First-principles data

crystal, symmetry, method, result, expt.
MgZn3Se4, I-42m, HSE06, calculated minimum direct band gap 2.68 eV, -
Bi2WO6, Aea2, HSE06, calculated minimum direct band gap 3.55 eV; calculated Eg^SOC 3.52 eV; volumetric mass density 9.11 g/cm^3; ΔE vs. competing phases -37 meV per atom, Bi2WO6 (Pca21): density 9.5 g/cm³
HgGa4As4S, R3m, HSE06, calculated minimum direct band gap 1.16 eV, -
layered lithium cobalt oxide, R-3m, HSE06, calculated minimum direct band gap 4.33 eV, -
PZT 50/50 (Pb2ZrTiO6), I4mm, r2SCANh, calculated minimum direct band gap 3.86 eV; calculated Eg^SOC 3.14 eV; volumetric mass density 8.00 g/cm^3; ΔE vs. competing phases 35 meV per atom, -
SrMg2As2, P-3m1, HSE06, calculated minimum direct band gap 2.32 eV; calculated Eg^SOC 1.85 eV, -
K4ZnBi2, C2221, HSE06, calculated minimum direct band gap 0.98 eV, -
MgZnO2, Pna21, HSE06, calculated minimum direct band gap 3.89 eV, "MgZnO2 (alloy, P63mc): band gap 4.5 eV (film)"
lead metastannate (PbSnO3), R-3, HSE06+D3, calculated minimum direct band gap 2.28 eV; volumetric mass density 7.13 g/cm^3; ΔE vs. competing phases 588 meV per atom, "PbSnO3 (phase not stated): density 8.1 g/cm³; PbSnO3 (Fd-3m): band gap 2.8 eV (powder, UV-vis diffuse reflectance)"
Li11TiBi5, Cm, HSE06, calculated minimum direct band gap 0.72 eV; calculated Eg^SOC 0.30 eV, -
cubic pyrochlore calcium pyroniobate, -, HSE06, calculated minimum direct band gap 2.93 eV, -
Sr3Ga2O6, R-3, HSE06, calculated minimum direct band gap 4.47 eV; calculated Eg^SOC 4.45 eV; volumetric mass density 4.63 g/cm^3; ΔE vs. competing phases 45 meV per atom, -
rhombohedral lanthanum aluminate, -, r2SCAN, calculated minimum direct band gap 4.45 eV, "band gap 5.6 eV (single crystal, optical measurement)"
Ag2SiP2, I-42d, HSE06, calculated minimum direct band gap 0.70 eV; volumetric mass density 5.52 g/cm^3; ΔE vs. competing phases -33 meV per atom, -
Mg4ZnS5, R3m, r2SCAN+rVV10, calculated minimum direct band gap 3.28 eV, -
MgZnTi2O6, R3, r2SCANh, calculated minimum direct band gap 4.72 eV; volumetric mass density 4.59 g/cm^3; ΔE vs. competing phases 5 meV per atom, -